Volume: theory against experiment

La2CoO4 (Cmce): measured: 13.50 Å³/atom (diffraction) | calculated: MACE-MPA-0 (machine-learned potential) 14.04 Å³/atom; DFT (PBEsol) 12.9 Å³/atom
SeO3 (P-421c): measured: 15.32 Å³/atom (diffraction) | calculated: r2SCAN+D3(BJ) 14.61 Å³/atom; rev-vdW-DF2 15.26 Å³/atom; SevenNet-l3i5+D3(BJ) (machine-learned potential) 15.43 Å³/atom
NaCl·2H2O (P21/c): measured: 11.85 Å³/atom (diffraction); 11.84 Å³/atom (150 K, diffraction) | calculated: r2SCAN+rVV10 11.43 Å³/atom
Sr3Rh4Pb13 (Pm-3n): measured: 25.40 Å³/atom (diffraction) | calculated: DFT (r2SCAN) 26.47 Å³/atom